Computed values

Compound	Symmetry	System	Method	Calculated band gap [eV]	experiment
Mg2BaN2	-	(110)-oriented slab, roughly 11 angstroms thick, using the ordered phase's crystallographic axes, outermost barium atoms replaced by calcium	HSE	0.59	-
LiSbTi2O6	R3, #146	-	PBE0	4.11	-
tetradymite-type Sb2SeTe2	-	2D form, 3-layer slab	HSE	0.43	bulk Sb2SeTe2 (R-3m): band gap = 0.34 eV (296 K, optical transmission)
GaS	R3m	sheet, 3 layers	HSE06@PBE	2.57	GaS (3-layer polytype, R3m): band gap = 2.53 eV (nanostructure, optical)
GaAl2InAs3Sb(010) slab	Cm, #8	slab thickness = 4.2 Å	GGA-PBEsol	1.56	-
cubic InP(110) slab	F-43m, #216	slab thickness = 12.6 Å	GGA-PBE	1.01	bulk InP (F-43m): band gap = 1.35 eV (300 K)
GaIn2ScN4(11-20) slab	R-3m, #166	slab thickness = 6.4 Å	LDA	0.00	-
GaAlN2	Pmn21	(100) surface, 4.8 Å film	HSE06@PBE	2.77	-